{"formula": "crystalline borazine (BNH2)", "case": "pressurized to 0.5 GPa", "xc": "r2SCAN+D4", "calculated smallest direct gap [eV]": 5.766}
{"formula": "orthorhombic Ga2InP2Sb", "sg": "Imm2", "case": "+1.5% (010) biaxial strain, out-of-plane dimension fixed", "xc": "r2SCAN", "calculated smallest direct gap [eV]": 0.278}
{"formula": "Ba2Bi2O5", "sg": "P21/c", "case": "at 3 GPa", "xc": "r2SCAN", "calculated smallest direct gap [eV]": 2.331}
{"formula": "monoclinic WSrBa2O6", "sg": "C2/m", "case": "+2.25% (010) biaxial strain, out-of-plane dimension fixed", "xc": "r2SCAN0", "calculated smallest direct gap [eV]": 5.407}
{"formula": "zircon (ZrSiO4)", "case": "+2% (110) biaxial strain, out-of-plane dimension fixed", "xc": "GLLB-SC", "calculated smallest direct gap [eV]": 8.168}
{"formula": "trigonal Ga4In4Se7Te", "sg": "P3m1", "xc": "PBEsol0", "calculated smallest direct gap [eV]": 1.509}
{"formula": "WMoSSe3", "sg": "P21/m", "xc": "GW (G₀W₀@PBE)", "calculated smallest direct gap [eV]": 1.655}
{"formula": "rhombohedral InKF3", "sg": "R-3", "xc": "r2SCAN", "calculated smallest direct gap [eV]": 3.579}
{"formula": "C6H10O6", "sg": "C2", "case": "at 2 GPa", "xc": "r2SCAN+D3(BJ)", "calculated smallest direct gap [eV]": 4.622}
{"formula": "triclinic C7H7ClO4", "sg": "P-1", "case": "+1.5% (010) biaxial strain", "xc": "rVV10", "calculated smallest direct gap [eV]": 2.707}
{"formula": "hexagonal CrNa6S4", "sg": "P63mc", "case": "spins antiparallel between neighbouring (0001) planes", "xc": "HSE06", "calculated smallest direct gap [eV]": 1.891, "largest spin moment on one atom [μB]": 3.538}
{"formula": "C10H8I2N2Pt", "sg": "C2/c", "xc": "HLE17", "calculated smallest direct gap [eV]": 1.858}
{"formula": "monoclinic Al2Cd2SiGeO8F2", "sg": "C2", "case": "[010] axis strained by -2.4%, remaining dimensions unchanged", "xc": "HSE06", "calculated smallest direct gap [eV]": 4.646, "energy relative to the unstrained cell [meV/atom]": 6.447, "uniaxial stress, positive in tension [GPa]": -7.990}
{"formula": "cubic LaAlO3", "sg": "Pm-3m", "case": "-2% biaxial strain in the (001) plane", "xc": "HSE06@PBE", "calculated smallest direct gap [eV]": 5.053, "experiment": "unstrained LaAlO3 (perovskite, R-3c): band gap 5.6 eV"}
{"formula": "monoclinic MoSr3O6", "sg": "P21/c", "case": "pressurized to 8 GPa", "xc": "vdW-DF-cx", "calculated smallest direct gap [eV]": 2.537}
{"formula": "rhombohedral La2GeCl2", "sg": "R-3m", "xc": "r2SCAN", "calculated smallest direct gap [eV]": 0.699}
{"formula": "rhombohedral Pd2TiZrSi2", "sg": "R3m", "case": "+2.4% (11-20) biaxial strain", "xc": "LDA", "calculated smallest direct gap [eV]": 0.925}
{"formula": "monoclinic ZnMgSSe", "sg": "Pm", "case": "+1.6% (001) biaxial strain, out-of-plane dimension fixed", "xc": "N12", "calculated smallest direct gap [eV]": 2.096}
{"formula": "monoclinic Sn2MoS5Se", "sg": "Cm", "xc": "r2SCANh", "remark": "doubtful", "calculated smallest direct gap [eV]": 0.465}
{"formula": "tetragonal CO2", "sg": "P42/mnm", "case": "pressurized to 4 GPa", "xc": "vdW-DF3-opt1", "calculated smallest direct gap [eV]": 7.091}
{"formula": "hexagonal WO3", "sg": "P6/mmm", "xc": "evGW0@PBEsol", "calculated smallest direct gap [eV]": 2.357, "experiment": "WO3 (P21/c): smallest direct gap 3.5 eV (direct optical gap, photoelectrochemical)"}
{"formula": "tetragonal Al4PbBaS8", "sg": "P422", "case": "-1.5% (100) biaxial strain", "xc": "HSE06", "calculated smallest direct gap [eV]": 4.218, "energy relative to the unstrained cell [meV/atom]": 3.437, "mean in-plane stress, positive in tension [GPa]": -1.427}
{"formula": "monoclinic CdAuKSe2", "sg": "P2/c", "xc": "HSE06", "calculated smallest direct gap [eV]": 3.037}
{"formula": "tetragonal ZnPb2MgS4", "sg": "I-4", "xc": "PBEsol", "calculated smallest direct gap [eV]": 1.709}
{"formula": "orthorhombic Ge4SeTe3", "sg": "Pmc21", "case": "-1.5% (001) biaxial strain", "xc": "rev-vdW-DF2", "calculated smallest direct gap [eV]": 0.463}
{"formula": "Ga3AlN4", "sg": "P3m1", "xc": "HSE06@PBE", "calculated smallest direct gap [eV]": 3.580, "experiment": "Ga3AlN4 (alloy, P63mc): band gap 3.95 eV (film, 106 nm, 300 K, spectroscopic ellipsometry)"}
{"formula": "Kr", "sg": "P63/mmc", "xc": "LDA", "calculated smallest direct gap [eV]": 6.844, "experiment": "Kr (solid, Fm-3m): band gap 11.7 eV"}
{"formula": "2H-YCuO2", "sg": "P63/mmc", "case": "-4.5% biaxial strain in the (0001) plane, other dimensions held", "xc": "GW (G₀W₀@r2SCAN)", "calculated smallest direct gap [eV]": 3.639, "median energy of the optical transitions [eV]": 7.961}
{"formula": "monoclinic Zn4SbP3Cl4", "sg": "Cm", "xc": "rev-vdW-DF2", "calculated smallest direct gap [eV]": 0.629}
{"formula": "Na2SnH5F", "sg": "I4mm", "xc": "HSE06", "calculated smallest direct gap [eV]": 1.439}
{"formula": "HfZrTiSe6", "sg": "P312", "xc": "vdW-DF-cx", "remark": "doubtful: the gap is so narrow that the bands may be crossed or inverted", "calculated smallest direct gap [eV]": 0.646}
{"formula": "Sr4PbO5", "sg": "I4/mmm", "xc": "HSE06", "calculated smallest direct gap [eV]": 1.588}